{"compound": "ordered Hf₁.₅Ti₁.₅In", "space_group": "C222, no. 21", "method": "HSE06", "remark": "doubtful: the average over energy may be far from the value at the Fermi level itself, and can even change the other way", "average DOS within approximately ±0.4 eV of the Fermi level [states/eV per atom]": 0.634}
{"compound": "Sc2NbB6", "space_group": "P6/mmm", "method": "PBEsol", "K_0 [GPa]": 237}
{"compound": "Al1 As3 Ga2", "space_group": "P3m1, no. 156", "method": "PET-OMat-S (machine-learned potential)", "remark": "without LO-TO splitting", "maximum zone-center phonon frequency (no LO-TO splitting) [cm-1]": 362}
{"compound": "Co3 Ni2 Pt3", "space_group": "Fmmm, no. 69", "method": "r2SCAN", "net spin moment [Bohr magnetons per atom]": 1.13}
{"compound": "Br1 H4 I1 Li2 O2", "space_group": "Pmm2, no. 25", "system": "-0.5% uniaxial strain parallel to [001]", "method": "r2SCAN", "calculated direct gap E_g,dir [eV]": 4.491}
{"compound": "Br2 Li5 N1", "space_group": "Immm, no. 71", "method": "HSE06", "softest optical mode frequency at q = 0 (negative if unstable) [cm-1]": 79.01}
{"compound": "In2Al5Sb7", "space_group": "I-4m2", "method": "PET-OMat-S+D3(BJ) (machine-learned potential)", "Voigt–Reuss–Hill shear modulus [GPa]": 24.68, "E_VRH [GPa]": 63.54, "elastic stiffness c11 [GPa]": 87.74, "elastic stiffness c12 [GPa]": 23.20, "elastic stiffness c13 [GPa]": 39.07, "elastic stiffness c33 [GPa]": 69.64}
{"compound": "Nb3Te2", "space_group": "I4/mmm", "system": "+1% biaxial strain in the (001) plane", "method": "rVV10", "mean atomic volume [Å^3/atom]": 23.7}
{"compound": "Ge1 In2 Sn1 Sr3", "space_group": "Imm2, no. 44", "system": "same cell size and shape as Sr₃Al₂SnGe", "method": "r2SCAN", "softest optical mode frequency at q = 0 (negative if unstable) [cm-1]": 39.04}
{"compound": "As1 Mg2 Na2 Sb1", "space_group": "P4mm, no. 99", "system": "1/1 superlattice", "method": "r2SCAN", "electron band mass [m₀]": 0.22}
{"compound": "titanium nitride", "space_group": "P6₃/mmc, no. 194", "system": "wurtzite starting geometry", "method": "SCAN", "mean atomic volume [Å^3/atom]": 11.1, "experiment": "TiN (Fm-3m): volume = 9.51 Å³/atom (diffraction)"}
{"compound": "InNbO4", "space_group": "I-4m2", "method": "PBEsol", "remark": "without LO-TO splitting", "maximum zone-center phonon frequency (no LO-TO splitting) [cm-1]": 647, "experiment": "InNbO4 (P2/c): highest zone-centre phonon = 817 cm⁻¹ (powder, Raman spectroscopy)"}